Simulation summary

When tetragonal CaIr2Ge2 [I4/mmm, no. 139] is calculated with DFT-PBEsol, the formation energy is -0.67 eV per atom.

We ran DFT-HSE06 on tetragonal MgAg4P2 [P42/mnm, no. 136] and found that its formation energy is -0.06 eV per atom.

When monoclinic Zn2Pb2AsP2Sb [C2, no. 5] is calculated with DFT-r2SCAN, the formation energy is -0.06 eV per atom.

When monoclinic RbAsF4 [C2, no. 5] is calculated with DFT-PBEsol, the highest zone-centre vibration of the computed cell is 627.1 cm⁻¹.

When V2CGe [P63/mmc] is calculated with DFT-HSE06, the density of states within about 0.2 eV of the Fermi level is 0.412 states/eV per atom.

We ran WC on tetragonal ScGaAlN3 [I4mm, no. 107] (at 16 GPa) and found that its calculated band gap is 0.60 eV.

When monoclinic Ga2TaNbO8 [Cm, no. 8] is calculated with SevenNet-0+D3(BJ) (machine-learned potential), the shear modulus (Hill average) is 57.28 GPa, the Young's modulus (Hill average) is 154.5 GPa, the highest zone-centre vibration of the computed cell is 902.9 cm⁻¹, the energy of mixing from GaNbO4 and GaTaO4 in the C2/m structure is 0.156 meV/atom, the Poisson's ratio (Hill average) is 0.349 and the longitudinal speed of sound in a polycrystal is 6.477 km/s.

We ran DFT-HSE06 on orthorhombic Ba2Cu2In [Immm, no. 71] and found that its density of states within about 0.2 eV of the Fermi level is 0.600 states/eV per atom.

When Al5P3Sb2 [R3m] is calculated with DFT-PBEsol (remark: doubtful), the mean electronic relative permittivity is 9.920 and the long-wavelength refractive index (mean over directions) is 3.150.

When Mg2Sn2Se3Te [Cm] is calculated with MS0, the mean electron effective mass is 0.28 electron masses.

When tetragonal MgLa2Y [P4mm, no. 99] (+1.6% biaxial strain in the (001) plane, other dimensions held) is calculated with DFT-PBEsol, the lowest optical phonon at the zone centre (negative if imaginary) is 66.03 cm⁻¹.

We ran DFT-r2SCAN on hexagonal AuLaO2 [P63/mmc, no. 194] and found that its volume is 16.0 Å³ per atom.

We ran r2SCAN+SOC on rhombohedral Ca4N2HBr [R-3m, no. 166] and found that its formation energy is -1.31 eV per atom.

When rhombohedral potassium niobate is calculated with RS-DDH, the calculated smallest direct gap is 4.869 eV.

When ScZr4NbSi4 [P4/m] is calculated with DFT-r2SCAN, the volume is 18.3 Å³ per atom.

When L21 FeCo2Ge (+2.4% uniaxial strain along [110]) is calculated with DFT-r2SCAN, the density is 8.723 g/cm³, the mean distance to the nearest neighbour is 2.458 Å, the shortest distance from Ge to its first shell of neighbours is 2.458 Å, the longest distance from Ge to its first shell of neighbours is 2.500 Å and the mean transverse strain is -0.624 %.

When orthorhombic GaAlAsSb [Pmm2, no. 25] is calculated with DFT-PBEsol, the lowest optical phonon at the zone centre (negative if imaginary) is 62.27 cm⁻¹, the mean lattice thermal conductivity at 300 K is 29.14 W/(m K) and the mean lattice thermal conductivity at 300 K with a single isotope of each element is 29.56 W/(m K).

We ran SevenNet-l3i5 (machine-learned potential) on trigonal Ta2Ru3C2N3 [P3m1, no. 156] and found that its formation energy is 0.05 eV per atom.

We ran SevenNet-0+D3(BJ) (machine-learned potential) on Ga4Se3S [P63mc] (+1.2% biaxial strain in the (0001) plane) (remark: without LO-TO splitting) and found that its highest zone-center phonon frequency is 287 cm⁻¹. In experiments on unstrained Ga4Se3S (alloy, P-6m2), the highest zone-centre phonon is 324.9 cm⁻¹ (300 K, Raman scattering).

When CdNb2O6 [C2/m] is calculated with WC, the hole mass (harmonic mean over directions) is 1.216 m_e.

We ran DFT-HSE06 on Be2Zn3Se5 [R3m] and found that its lowest optical phonon at the zone centre (negative if imaginary) is 42.52 cm⁻¹.

We ran DFT-PBEsol on orthorhombic Ta3Rh5 [Cmmm, no. 65] (+1.6% biaxial strain in the (001) plane) and found that its density of states within about 0.2 eV of the Fermi level is 0.815 states/eV per atom, its energy relative to the unstrained cell is 6.637 meV/atom and its mean in-plane stress, positive in tension is 4.391 GPa.

We ran DFT-r2SCAN on rhombohedral YSbO3 [R3m, no. 160] (remark: without LO-TO splitting) and found that its highest zone-center phonon frequency is 680 cm⁻¹.

We ran PET-OMat-S (machine-learned potential) on cubic Co4Ti3Fe [Im-3m, no. 229] and found that its lowest optical phonon at the zone centre (negative if imaginary) is 117.4 cm⁻¹.